First-principles data

Within DFT-PBEsol, rhombohedral ScNaS₂ (R-3m, rhombohedral) is found to have a ΔH_f of -1.54 eV/atom.
Within hybrid DFT (HSE06), orthorhombic CsRbIBr (Imm2, orthorhombic) is found to have a calculated band gap E_g of 4.69 eV.
orthorhombic PdO₂F (C222₁, orthorhombic) was studied in PET-OMat-S (machine-learned potential), where its average volume per atom equals 12.3 A^3/atom.
Experiment gives AgAlS2 (P3m1) a volume of 18.14 Å³/atom (diffraction). Within MACE-MPA-0 (machine-learned potential), tetragonal AgAlS₂ (P4₂/m, tetragonal) is found to have an average volume per atom of 30.2 A^3/atom.
Within DFT (LDA), tetragonal YFeSi (P4/nmm, tetragonal) is found to have a density of states within about 0.2 eV of the Fermi energy of 0.973 states/eV per atom.
Within SCAN, tetragonal W₂Mo (P4/mmm, tetragonal) is found to have an average volume per atom of 15.6 A^3/atom.
Within DFT (r2SCAN), Ni3Sn-type Ti₃In is found to have a bulk resistivity at room temperature of 68.0 μΩ cm.
cubic Ba₂Sb (Fm-3m, cubic) was studied in DFT (LDA), where its calculated band gap E_g equals 0.00 eV.
K2AgAuTe2 (P-6m2) was studied in DFT (r2SCAN) (remark: without LO-TO splitting), where its top zone-centre optical mode equals 145 cm⁻¹.
Within DD-RSH-CAM, tetragonal CsTl₂NbSe₄ (I-42m, tetragonal) (cell parameters taken from RbTl₂NbSe₄) is found to have a calculated smallest direct gap of 3.046 eV.
Within DFT-PBEsol, Heusler Co2FeSn (Fm-3m) is found to have an average volume per atom of 12.9 A^3/atom.
Within DFT (r2SCAN), rhombohedral In₃B₂P₂Sb₃ (R3m, rhombohedral) is found to have a lowest zone-center optical phonon frequency (negative if imaginary) of 25.03 cm⁻¹.
orthorhombic PbHgSTe (Pmm2, orthorhombic) (cell parameters taken from CdHgSTe) was studied in r2SCAN+SOC, where its calculated smallest direct gap equals 0.884 eV.
Within DFT (r2SCAN), orthorhombic LaYO₃ (Imma, orthorhombic) (remark: without LO-TO splitting) is found to have a top zone-centre optical mode of 638 cm⁻¹.
orthorhombic Ca₂Al₂In (Immm, orthorhombic) (cell parameters taken from Ca₂Zn₂In) was studied in DFT-PBEsol, where its density of states within about 0.2 eV of the Fermi energy equals 0.657 states/eV per atom, its ħω_p (directional average) equals 4.843 eV and its direction-averaged resistivity scaling figure of merit (ρ_0λ) equals 13.53 10⁻¹⁶ Ω m².
rhombohedral NbAl₄ (R-3m, rhombohedral) was studied in DFT (r2SCAN), where its bulk resistivity at room temperature equals 14.5 μΩ cm.
Within DFT (r2SCAN), orthorhombic CSi₇ (Amm2, orthorhombic) is found to have an average volume per atom of 17.4 A^3/atom.
orthorhombic Hf₂CuAl (Pmmm, orthorhombic) was studied in DFT-PBEsol, where its average volume per atom equals 17.2 A^3/atom.
Within DFT-PBEsol, monoclinic TaPt₅ (C2/m, monoclinic) ((001)-plane biaxial strain: +3%, cell clamped out of plane) is found to have a calculated band gap E_g of 0.00 eV.
Within DFT (r2SCAN), rhombohedral SiGe₇ (R3, rhombohedral) (remark: without LO-TO splitting) is found to have a top zone-centre optical mode of 352 cm⁻¹.
triclinic LiCdInSe₃ (P1, triclinic) was studied in DFT (r2SCAN), where its calculated band gap E_g equals 1.55 eV.
cubic AuMgCuZn (F-43m, cubic) was studied in hybrid DFT (HSE06), where its density of states within about 0.2 eV of the Fermi energy equals 0.224 states/eV per atom and its Fermi velocity averaged over the Fermi surface equals 14.69 10⁵ m/s.
In2ZnGeN4 (I-4) was studied in hybrid DFT (HSE06), where its calculated band gap E_g equals 1.50 eV.
γ′-TiNi₃ was studied in DFT-PBEsol, where its density of states within about 0.2 eV of the Fermi energy equals 0.452 states/eV per atom, its Fermi velocity averaged over the Fermi surface equals 1.979 10⁵ m/s, its Hill shear modulus equals 109.4 GPa, its VRH-averaged elastic modulus E equals 280.8 GPa, its elastic modulus C11 equals 323.5 GPa and its elastic modulus C12 equals 162.9 GPa.
orthorhombic Fe₆Al₃VSi₂ (Cmmm, orthorhombic) (+1.6% [001] uniaxial strain) was studied in PET-OMat-S (machine-learned potential), where its energy difference ΔE with respect to the unstrained lattice equals 2.469 meV per atom and its uniaxial stress σ (positive in tension) equals 4.394 GPa.
Within DFT (r2SCAN), trigonal SrScZn₂Ga₂ (P-3m1, trigonal) is found to have a density of states within about 0.2 eV of the Fermi energy of 0.369 states/eV per atom, a Hill shear modulus of 45.88 GPa, a VRH-averaged elastic modulus E of 110.3 GPa, an elastic modulus C11 of 157.6 GPa, an elastic modulus C12 of 32.50 GPa and an elastic modulus C13 of 26.44 GPa.
Experimentally, unstrained PtSi (Pnma) has a volume of 14.79 Å³/atom (diffraction). orthorhombic PtSi (Pnma, orthorhombic) (+1% [001] uniaxial strain) was studied in MACE-MPA-0 (machine-learned potential), where its average volume per atom equals 15.2 A^3/atom.
Within DFT (r2SCAN), hexagonal TiNiC (P-62m, hexagonal) (remark: doubtful: the average over energy may be far from the value at the Fermi level itself, and can even change the other way) is found to have a density of states within about 0.2 eV of the Fermi energy of 0.356 states/eV per atom.
Within PET-OMAD-S (machine-learned potential), orthorhombic MgZrZn₂ (Amm2, orthorhombic) (remark: without LO-TO splitting) is found to have a top zone-centre optical mode of 247 cm⁻¹.
orthorhombic MgGa₂Se₄ (Cmcm, orthorhombic) was studied in DFT (r2SCAN), where its ρ_calc equals 5.471 g/cm3, its mean nearest-neighbour distance equals 2.548 angstrom, its unit cell dimension a equals 3.788 angstrom, its b equals 12.47 angstrom, its cell length c equals 12.33 angstrom and its mean first-shell distance at the Se site equals 2.689 angstrom.
trigonal TiTaC₂ (P-3m1, trigonal) was studied in DFT (LDA), where its density of states within about 0.4 eV of the Fermi energy equals 0.267 states/eV per atom.
monoclinic TbFCl₂ (C2/c, monoclinic) was studied in SevenNet-0 (machine-learned potential), where its average volume per atom equals 21.3 A^3/atom.